Calculated properties

Task: estimate the r²SCANh result for InGa3PAs3 (R3m) (+3% uniaxial strain along [1-100], other dimensions held).
Answer: calculated smallest direct gap 0.753 eV, energy relative to the unstrained cell 8.625 meV/atom and uniaxial stress, positive in tension 3.847 GPa

Task: estimate the DFT (r2SCAN) result for Mg3Cd3Se5Te (P3m1) (-0.8% uniaxial strain along [0001]).
Answer: lowest optical phonon at the zone centre (negative if imaginary) 22.05 cm⁻¹

Q: What does SCAN give for HgInAlTe4 (mercury indium aluminum telluride) (I-4)?
A: The calculated band gap is 0.92 eV.

Task: estimate the PET-OMAD-S (machine-learned potential) result for Li2Ag2SeTe (P-6m2).
Answer: formation energy -0.48 eV per atom

Task: estimate the PBE0 result for BaSrSn2S6 (Amm2).
Answer: calculated band gap 1.59 eV

Q: What does DFT (r2SCAN) give for AlB2-type niobium diboride?
A: The volume is 9.2 Å³ per atom.

Task: estimate the DFT (r2SCAN) result for MnSiAl (P42/mmc).
Answer: magnetic moment 0.60 μB per atom

Q: What does PET-OMAD-S+D3(BJ) (machine-learned potential) give for ScVO4 (P2/c)?
A: The bulk modulus is 179 GPa.
Experimentally, ScVO4 (zircon, I41/amd) has a bulk modulus of 178 GPa (300 K, high-pressure powder XRD).